Computed values

| crystal | symmetry | system | method | remark | result | experiment |
|---|---|---|---|---|---|---|
| NaCl-type NaBr | - | - | DFT-PBEsol | - | bulk modulus K 22 GPa | bulk modulus 19.9 GPa (rocksalt, 293 K) |
| marcasite-type RuAs2 | - | - | DFT-HSE06 | - | theoretical Eg (direct) 1.420 eV | - |
| Ti2CuAl | I4/mmm | - | EAM (force field) | - | bulk modulus K 102 GPa | - |
| AlGa2Sb3 | I-4m2 | - | HSE06@PBE | - | theoretical VBM–CBM gap 1.0 eV | - |
| B2 AlRh | - | at 3 GPa | DFT-PBEsol | - | C44 126.5 GPa; Poisson's ratio (Hill) 0.298; longitudinal acoustic velocity (polycrystalline average) 6.645 km/s; shear sound speed (polycrystalline) 3.562 km/s; Debye characteristic temperature from elastic data 504.3 K | - |
| VSi3 | I4/mmm | - | PET-OMat-S (machine-learned potential) | doubtful: the cell is unstable against strain in DFT | C11 23.60 GPa; C12 252.1 GPa; C13 69.76 GPa; C33 185.7 GPa; C44 -21.96 GPa | - |
| Ir | - | - | GFN1-xTB (tight binding) | - | cell volume per atom 15 A^3/atom | volume 14.15 Å³/atom (diffraction) |
| GaInP2 | P3m1 | - | DFT (LDA) | - | CBM effective mass 0.09 m_0 | GaInP2 (alloy, F-43m): electron mass 0.092 m_e (film, optically detected cyclotron resonance) |